DFT results

r2SCAN+rVV10 gives IrTeI (space group F-43m) a density of 8.42 g/cm³ and a cohesive energy per atom of 4.07 eV atom⁻¹.

r²SCAN gives Ca3Li2Si2B12 (space group I4/mmm) an incompressibility of 94 GPa.

r²SCAN gives CoAu2Ga6 (space group I4/mmm) a theoretical bandgap energy of 0.00 eV.

r²SCAN gives VMnLiO4 (space group Cmcm) a density of 3.76 g/cm³ and a cohesive energy per atom of 5.42 eV atom⁻¹.

HSE predicts that Rb2Ag(CN)2 (space group P-1) has a theoretical lowest direct bandgap of 2.76 eV.

r2SCAN+rVV10 predicts that TlKS (space group P21/m) has a density of 4.97 g/cm³, an energy above the lowest-energy combination of other phases of -28 meV atom⁻¹ and a cohesive energy per atom of 3.00 eV atom⁻¹.

r2SCAN+rVV10 gives Pt2W3Ta11S2 (space group P4mm) a density of 16.38 g/cm³, a cohesive energy per atom of 7.94 eV atom⁻¹ and an electronic DOS g(EF) of 0.557 per eV per atom.

r2SCAN+rVV10 gives AgInP2Se6 (space group P-31c) a density of 5.14 g/cm³, an energy above the lowest-energy combination of other phases of -21 meV atom⁻¹ and a cohesive energy per atom of 3.23 eV atom⁻¹.

r²SCAN gives Ba4O3F2 (space group C2/m) a theoretical bandgap energy of 3.28 eV.

RPBE against the same structure predicts that Na2S (space group P-62m) (compare: structure) has an E − E_ref (RPBE, ref: lower-energy structure in the trial report) of 55 meV atom⁻¹.

As measured, CuAgS (Pmc21) has a volume of 17.58 Å³/atom (13 K, diffraction). r²SCAN gives CuAgS (space group P213) a mean atomic volume of 16.8 A^3/atom.

HSE gives Fe2LiNaTe4 (space group I-42m) a theoretical lowest direct bandgap of 1.28 eV.

r2SCAN+rVV10 predicts that SnCu2SrSe4 (space group Ama2) has a mean atomic volume of 24.6 A^3/atom.

r²SCAN gives Ta4ScN5 (space group R-3m) a ΔEf of -1.53 eV atom⁻¹.

r2SCAN+rVV10 predicts that H4Si6CO12 (space group R-3m) has a density of 1.58 g/cm³, an energy above the lowest-energy combination of other phases of 36 meV atom⁻¹ and a cohesive energy per atom of 5.90 eV atom⁻¹.

HSE predicts that ReTiLaNaO6 (space group P21) has a theoretical lowest direct bandgap of 1.70 eV and a density of 6.89 g/cm³.

As measured, LaN (Fm-3m) has a formation enthalpy of -72 kcal/mol, or -1.56 eV/atom (298 K). r²SCAN gives rock salt LaN (space group Fm-3m) a ΔEf of -1.53 eV atom⁻¹.

r²SCAN gives SrBa5Si2O10 (space group Fmm2) a density of 5.62 g/cm³, an energy above the lowest-energy combination of other phases of 14 meV atom⁻¹ and a cohesive energy per atom of 5.93 eV atom⁻¹.

Experiment gives PbCu2O2 (C2/c) a volume of 15.08 Å³/atom (diffraction). r²SCAN gives PbCu2O2 (space group C2/c) a mean atomic volume of 15.0 A^3/atom.

In experiments on Fe2ZnO4 (franklinite, Fd-3m), the density is 5.32 g/cm³. GGA-PBE predicts that Fe2ZnO4 (space group R3m) has a density of 5.27 g/cm³, an energy above the lowest-energy combination of other phases of 62 meV atom⁻¹ and a cohesive energy per atom of 4.60 eV atom⁻¹.

Experiment gives Ga4Eu (I4/mmm) a saturation moment per atom of 1.38 μB (single crystal, in a saturating field, saturation magnetization). r²SCAN gives Ga4Eu (space group I4/mmm) a maximum local magnetic moment of 6.86 μB, a spontaneous magnetization of 0.80 T, a spin polarization ratio at the Fermi energy (absolute value) of 36 % and a min(E_non-FM) − EFM of 0.0 meV per magnetic atom.

PBE0 predicts that Pb11Ba5F32 (space group Pm) has a mean atomic volume of 17.2 A^3/atom.

r2SCAN+rVV10 predicts that CuCs2SbSe4 (space group Fddd) has a total magnetic moment per atom of 0.00 μB per atom.

r2SCAN+U predicts that Co2Cs2O5 (space group R-3m) has a density of 4.51 g/cm³.

r²SCAN gives GaPd2Pa (space group Pnma) a density of 11.51 g/cm³, an energy above the lowest-energy combination of other phases of 33 meV atom⁻¹, a cohesive energy per atom of 5.01 eV atom⁻¹ and an electronic DOS g(EF) of 0.88 per eV per atom.

r²SCAN gives CuHfGe (space group P-62m) a total magnetic moment per atom of 0.00 μB per atom.

r²SCAN predicts that KLi(N3)2 (space group C2/c) has a total magnetic moment per atom of 0.00 μB per atom.

r²SCAN predicts that GaCuCr (space group P63/mmc) has a total magnetic moment per atom of 0.00 μB per atom.

r2SCAN+U gives YbCeCsF6 (space group F-43m) a theoretical bandgap energy of 0.24 eV.

r2SCAN+U predicts that BiFeIrO6 (space group P312) has a ΔEf of -1.21 eV atom⁻¹.

r2SCANh predicts that CrF2 (space group Pbam) has a theoretical bandgap energy of 3.72 eV.

In the lab, VFeO4 (P-1) shows an ordered moment of 4.51 μB (for Fe, the largest of three sites, along the ellipse's major axis, at 2 K, by neutron diffraction). r²SCAN predicts that VFeO4 (space group I41md) has a maximum local magnetic moment of 3.75 μB, a spontaneous magnetization of 0.00 T and a min(E_non-FM) − EFM of -107 meV per magnetic atom.